Computed values

When unstrained CuAlO2 (R-3m) is measured, the static permittivity is 9.3 (single crystal, in the basal plane, infrared reflectance and fringe fit). DFT-PBEsol predicts that 3R-CuAlO2 (+1.6% uniaxial strain parallel to [11-20]) has an ε(0) of 9.7. DFT-r2SCAN predicts that Ba2MgS2Br2 [I4/mmm] (+2% biaxial strain in the (100) plane, other dimensions held) has an ε(0) of 16.7. DFT-r2SCAN gives Ba2Hf3S8 [C2/m] an ε(0) of 17.9. GAM predicts that Ba4P2ClBr [P2/m] has an ε(0) of 17.8. DFT-r2SCAN gives Li2SnI4 [C2/m] an ε(0) of 16.9. r2SCAN+D3(BJ) gives Rb2Cu2SSe [Amm2] an ε(0) of 6.8. DFT-PBEsol gives GaAsS4 [I-4] an ε(0) of 9.8. DFT-PBEsol gives Ba2NF [R-3m] (at 6 GPa) (remark: doubtful) an ε(0) of 214.8. DFT-r2SCAN predicts that Li2PtH6 [Fm-3m] (+1.2% biaxial strain in the (001) plane) has an ε(0) of 13.1. DFT-PBEsol gives LiCuTe [F-43m] (remark: doubtful) an ε(0) of 12.8. DFT-PBEsol predicts that RbGeAs [P3m1] (remark: doubtful) has an ε(0) of 15.3. DFT-r2SCAN predicts that Rb2LiIrI2Br4 [C2/m] has an ε(0) of 8.2. DFT-r2SCAN predicts that BeZn4Se2Te3 [Cm] (at 3 GPa) has an ε(0) of 9.4. DFT-PBEsol predicts that AgF2H [P63/mmc] has an ε(0) of 8.2. Measurements on unstrained ZnAl2O4 (Fd-3m) find a static permittivity of 8.5 (ceramic, at 12.3 GHz). DFT-r2SCAN gives gahnite (ZnAl2O4) ((110) in-plane biaxial strain of -3%, no out-of-plane cell relaxation) an ε(0) of 7.7. DFT-r2SCAN gives Cs2Li4Br5Cl [I-42m] (under +1.2% shear between [100] and [001]) an ε(0) of 5.7. As measured, unstrained ZnTe (zincblende, F-43m) has a static permittivity of 9.7 (300 K). PBEsol+U gives ZnTe [F-43m] (under +4.5% shear between [001] and [110]) (remark: doubtful) an ε(0) of 11.3. r2SCAN+D3(BJ) gives SnNb2O6 [C2/c] an ε(0) of 85.6. r2SCAN+D4 gives AgSbO2 [C2/c] (same cell size and shape as NaSbO2) an ε(0) of 19.6. DFT-PBEsol predicts that Ag2BiGaS4 [I-4] (same cell size and shape as Ag2BiGaSe4) has an ε(0) of 15.2. DFT-PBEsol gives Na2H2SSe [Pm] an ε(0) of 8.7. DFT-PBEsol gives Sc2InAlN4 [R-3m] an ε(0) of 36.6. DFT-PBEsol predicts that Cu3TaS2Te2 [Cmm2] (P = 6 GPa) (remark: doubtful) has an ε(0) of 10.4. DFT-PBEsol predicts that Ca2H3Cl [P-3m1] (remark: doubtful: it relaxed to a cell whose proportions differ from the given one's by over 8%) has an ε(0) of 13.5.